First-principles data

wurtz-stannite Cu$_2$MgSiSe$_4$ / r²SCAN / highest mode slope: 6.5 cm-1/GPa / highest mode Gruneisen parameter: 1.02 / least Gruneisen parameter of modes from 50 cm-1: -2.0 / bulk modulus: 65 GPa
Zn$_3$TeSe$_2$ (Cc, No. 9) / r2SCAN+rVV10 / highest mode slope: 6.7 cm-1/GPa / highest mode Gruneisen parameter: 1.88 / least Gruneisen parameter of modes from 50 cm-1: -1.0 / bulk modulus: 62 GPa
Y$_2$ZnSe$_4$ spinel / r2SCAN+rVV10 / highest mode slope: 5.5 cm-1/GPa / highest mode Gruneisen parameter: 1.44 / least Gruneisen parameter of modes from 50 cm-1: -1.6 / bulk modulus: 63 GPa
Fe$_2$TiAl (Fm-3m, No. 225) / r²SCAN / highest mode slope: 5.1 cm-1/GPa / highest mode Gruneisen parameter: 1.72 / least Gruneisen parameter of modes from 50 cm-1: 1.43 / bulk modulus: 118 GPa
Ga$_2$(SO$_4$)(TeO$_3$)(OH)$_2$ (P2$_1$/m, No. 11) / r2SCAN+rVV10 / highest mode slope: 3.6 cm-1/GPa / highest mode Gruneisen parameter: 0.05 / least Gruneisen parameter of modes from 50 cm-1: -0.42 / bulk modulus: 52 GPa
MgPt5As (P4/mmm) / r²SCAN / highest mode slope: 2.8 cm-1/GPa / highest mode Gruneisen parameter: 2.10 / least Gruneisen parameter of modes from 50 cm-1: 2.09 / bulk modulus: 202 GPa
post-perovskite CaRhO$_3$ / r²SCAN / highest mode slope: 6.5 cm-1/GPa / highest mode Gruneisen parameter: 1.85 / least Gruneisen parameter of modes from 50 cm-1: 0.79 / bulk modulus: 172 GPa
CaAs (P-62m, No. 189) / r2SCAN+rVV10 / highest mode slope: 6.2 cm-1/GPa / highest mode Gruneisen parameter: 1.27 / least Gruneisen parameter of modes from 50 cm-1: 0.5 / bulk modulus: 52 GPa
ScPtZn (Cmcm, No. 63) / r²SCAN / highest mode slope: 3.3 cm-1/GPa / highest mode Gruneisen parameter: 1.77 / least Gruneisen parameter of modes from 50 cm-1: 0.0 / bulk modulus: 131 GPa
orthorhombic dinickel germanide / r²SCAN / highest mode slope: 3.2 cm-1/GPa / highest mode Gruneisen parameter: 1.96 / least Gruneisen parameter of modes from 50 cm-1: 0.8 / bulk modulus: 179 GPa
layered lithium chromium oxide (R-3m, No. 166) / r2SCAN+U / highest mode slope: 2.9 cm-1/GPa / highest mode Gruneisen parameter: 0.67 / least Gruneisen parameter of modes from 50 cm-1: 0.67 / bulk modulus: 136 GPa [lab value: bulk modulus = 161 GPa]
rock-salt cadmium(II) sulfide (Fm-3m, No. 225) / r²SCAN / highest mode slope: 7.7 cm-1/GPa / highest mode Gruneisen parameter: 4.60 / least Gruneisen parameter of modes from 50 cm-1: 4.6 / bulk modulus: 82 GPa [lab value: CdS (P63mc): bulk modulus = 62 GPa]
pyrite-type palladium diarsenide / r²SCAN / highest mode slope: 2.7 cm-1/GPa / highest mode Gruneisen parameter: 1.23 / least Gruneisen parameter of modes from 50 cm-1: 0.8 / bulk modulus: 122 GPa
Mn$_6$FeCo (P4/mmm, No. 123) / r²SCAN / highest mode slope: 3.7 cm-1/GPa / highest mode Gruneisen parameter: 1.44 / least Gruneisen parameter of modes from 50 cm-1: 0.3 / bulk modulus: 112 GPa
Na$_6$O(SO$_4$)$_2$ (Fm-3m, No. 225) / r²SCAN / highest mode slope: 6.9 cm-1/GPa / highest mode Gruneisen parameter: 0.30 / least Gruneisen parameter of modes from 50 cm-1: 0.1 / bulk modulus: 49 GPa
Zr$_3$Cu$_4$Si$_6$ (I4/mmm, No. 139) / r²SCAN / highest mode slope: 5.0 cm-1/GPa / highest mode Gruneisen parameter: 1.39 / least Gruneisen parameter of modes from 50 cm-1: 1.31 / bulk modulus: 141 GPa
MgIrF$_6$ (R-3, No. 148) / r²SCAN / highest mode slope: 0.9 cm-1/GPa / highest mode Gruneisen parameter: 0.04 / least Gruneisen parameter of modes from 50 cm-1: -0.09 / bulk modulus: 29 GPa
palmierite-type strontium orthophosphate / r²SCAN / highest mode slope: 4.4 cm-1/GPa / highest mode Gruneisen parameter: 0.39 / least Gruneisen parameter of modes from 50 cm-1: 0.26 / bulk modulus: 96 GPa [lab value: bulk modulus = 89.5 GPa (powder, room-temperature synchrotron XRD in multianvil press to 20 GPa)]
Mn$_6$Si$_2$B (P-62m, No. 189) / r²SCAN / highest mode slope: 5.8 cm-1/GPa / highest mode Gruneisen parameter: 1.34 / least Gruneisen parameter of modes from 50 cm-1: 0.86 / bulk modulus: 138 GPa
Ni6Si2B (P-62m) / r²SCAN / highest mode slope: 3.9 cm-1/GPa / highest mode Gruneisen parameter: 1.54 / least Gruneisen parameter of modes from 50 cm-1: 0.97 / bulk modulus: 231 GPa
La$_3$NS$_3$ (Pnma, No. 62) / r²SCAN / highest mode slope: -4.6 cm-1/GPa / highest mode Gruneisen parameter: -0.46 / bulk modulus: 50 GPa
Ba2FeGe2O7 (P-421m) / r2SCAN+U / highest mode slope: 8.9 cm-1/GPa / highest mode Gruneisen parameter: 0.85 / least Gruneisen parameter of modes from 50 cm-1: -1.0 / bulk modulus: 80 GPa
Zr$_3$ZnN (Cmcm, No. 63) / r²SCAN / highest mode slope: 4.7 cm-1/GPa / highest mode Gruneisen parameter: 1.27 / least Gruneisen parameter of modes from 50 cm-1: 0.7 / bulk modulus: 140 GPa
SmNiGa$_2$ (Cmmm, No. 65) / r²SCAN / highest mode slope: 4.4 cm-1/GPa / highest mode Gruneisen parameter: 1.59 / least Gruneisen parameter of modes from 50 cm-1: 1.2 / bulk modulus: 100 GPa
Ti$_3$B$_2$ (P4/mbm, No. 127) / r²SCAN / highest mode slope: 3.9 cm-1/GPa / highest mode Gruneisen parameter: 0.95 / least Gruneisen parameter of modes from 50 cm-1: 0.47 / bulk modulus: 177 GPa
Hf2ZrC3 (P-3m1) / r²SCAN / highest mode slope: 3.1 cm-1/GPa / highest mode Gruneisen parameter: 1.12 / least Gruneisen parameter of modes from 50 cm-1: 1.12 / bulk modulus: 240 GPa
Sr$_2$CaO$_3$ (Fddd, No. 70) / r²SCAN / highest mode slope: 5.0 cm-1/GPa / highest mode Gruneisen parameter: 1.02 / least Gruneisen parameter of modes from 50 cm-1: 0.3 / bulk modulus: 99 GPa
K5Te3 (I4/m) / r2SCAN+rVV10 / highest mode slope: 11.2 cm-1/GPa / highest mode Gruneisen parameter: 1.12 / least Gruneisen parameter of modes from 50 cm-1: 0.0 / bulk modulus: 18 GPa
MgCdSi$_2$P$_4$ (I-4, No. 82) / r²SCAN / highest mode slope: 8.0 cm-1/GPa / highest mode Gruneisen parameter: 1.35 / least Gruneisen parameter of modes from 50 cm-1: -0.9 / bulk modulus: 81 GPa
InGaF$_4$ (Cmcm, No. 63) / r²SCAN / highest mode slope: 5.1 cm-1/GPa / highest mode Gruneisen parameter: 0.34 / bulk modulus: 38 GPa
iron(II) pyrophosphate (P-1, No. 2) / r2SCAN+U / highest mode slope: 7.7 cm-1/GPa / highest mode Gruneisen parameter: 0.65 / bulk modulus: 94 GPa
Dy2O3 (P-3m1) / r²SCAN / highest mode slope: 4.0 cm-1/GPa / highest mode Gruneisen parameter: 1.20 / least Gruneisen parameter of modes from 50 cm-1: 0.91 / bulk modulus: 153 GPa [lab value: Dy2O3 (Ia-3): bulk modulus = 144 GPa (powder, sonic resonance)]